| Formula | Space group | System | Method | Remark | Highest optical phonon frequency at Γ [cm^-1] | experiment |
|---|---|---|---|---|---|---|
| HfSi2GeO8 | Cmm2 | - | PET-OMAD-S (machine-learned potential) | without LO-TO splitting | 878 | - |
| orthorhombic B4P3N | Imm2 | +3% biaxial strain in the (010) plane, other dimensions held | GFN1-xTB (tight binding) | without LO-TO splitting | 916 | - |
| ZrVSb | I4/mmm | - | SevenNet-l3i5 (machine-learned potential) | without LO-TO splitting | 275 | - |
| In6PSb5 | C222 | at 2 GPa | PBEsol | without LO-TO splitting | 302 | - |
| HfTiTe4 | P2/m | at 1.5 GPa | r2SCAN+D3(BJ) | without LO-TO splitting | 254 | - |
| K2SnMg2Te4 | C2/m | - | r²SCAN | without LO-TO splitting | 296 | - |
| CrAu5 | Cmmm | on the lattice of WAu5 | r²SCAN | without LO-TO splitting | 188 | - |
| rhombohedral BaLuB2O6 | R-3 | - | r²SCAN | without LO-TO splitting | 1250 | - |
| trigonal Pb5SnS5Te | P3m1 | -3% biaxial strain in the (11-20) plane, other dimensions held | rVV10 | without LO-TO splitting | 241 | - |
| monoclinic Y6C2NO3 | C2/m | at 6 GPa | SevenNet-0 (machine-learned potential) | without LO-TO splitting | 495 | - |
| monoclinic Hf2SnPtSe8 | P2/m | - | rVV10 | without LO-TO splitting | 219 | - |
| tetragonal Ca2PtSe | P4/mmm | - | PBEsol | without LO-TO splitting | 206 | - |
| cubic ZrNH | F-43m | - | r²SCAN | without LO-TO splitting | 1156 | - |
| tetragonal CaZr2Ir2 | I4/mmm | +1.5% biaxial strain in the (001) plane | PET-OMAD-S (machine-learned potential) | without LO-TO splitting | 237 | - |
| trigonal Pd2Tl3 | P-3m1 | - | HSE06 | without LO-TO splitting | 145 | - |
| ScLaPt2Al2 | P-3m1 | at 4 GPa | MACE-MPA-0 (machine-learned potential) | without LO-TO splitting | 316 | - |
| MnGa | Cmcm | +3.6% shear strain between [100] and [010] | PBEsol | without LO-TO splitting | 295 | - |
| hexagonal AgBaAs | P-6m2 | - | PET-OMAD-S (machine-learned potential) | without LO-TO splitting | 170 | - |
| tetragonal AgAcPH | P4/nmm | +1.2% shear strain between [100] and [001] | SevenNet-0 (machine-learned potential) | without LO-TO splitting | 918 | - |
| HfPdNiGa | F-43m | - | vdW-DF2 | without LO-TO splitting | 138 | - |
| trigonal Pb5SnS4Se2 | P-3m1 | +1.2% biaxial strain in the (11-20) plane | PBEsol | without LO-TO splitting | 223 | - |
| monoclinic ordered Sr0.5Ca0.5O2 | C2 | +1.5% biaxial strain in the (001) plane | r²SCAN | without LO-TO splitting | 875 | - |
| VNi5 | Cmmm | - | PBEsol | without LO-TO splitting | 289 | - |
| rhombohedral ZnIn2Se4 | R3m | - | rVV10 | without LO-TO splitting | 221 | - |
| tetragonal Li2AlH5 | P4/mmm | - | PBEsol | without LO-TO splitting | 2300 | - |
| cubic ordered Mg0.5Cd0.5In2O4 | F-43m | - | PBEsol | without LO-TO splitting | 606 | - |
| rhombohedral RaPdI6 | R-3m | - | PET-MAD-S 1.6 (machine-learned potential) | without LO-TO splitting | 179 | - |
| trigonal MgBeZn2S4 | P3m1 | - | PBEsol | without LO-TO splitting | 583 | - |
| chalcopyrite CdGeP2 | I-42d | -1% uniaxial strain along [001] | r²SCAN | without LO-TO splitting | 385 | - |
| triclinic BaAu2SiTe3Se | P1 | -1.6% uniaxial strain along [100] | PBEsol | without LO-TO splitting | 378 | - |
| trigonal TaNb3RuN5 | P3m1 | - | PET-OMat-S (machine-learned potential) | without LO-TO splitting | 645 | - |
| orthorhombic SiO2 | C222_1 | +3% uniaxial strain along [001] | r²SCAN | without LO-TO splitting | 1253 | unstrained SiO2 (P42/mnm): highest zone-centre phonon = 966.2 cm⁻¹ (Raman) |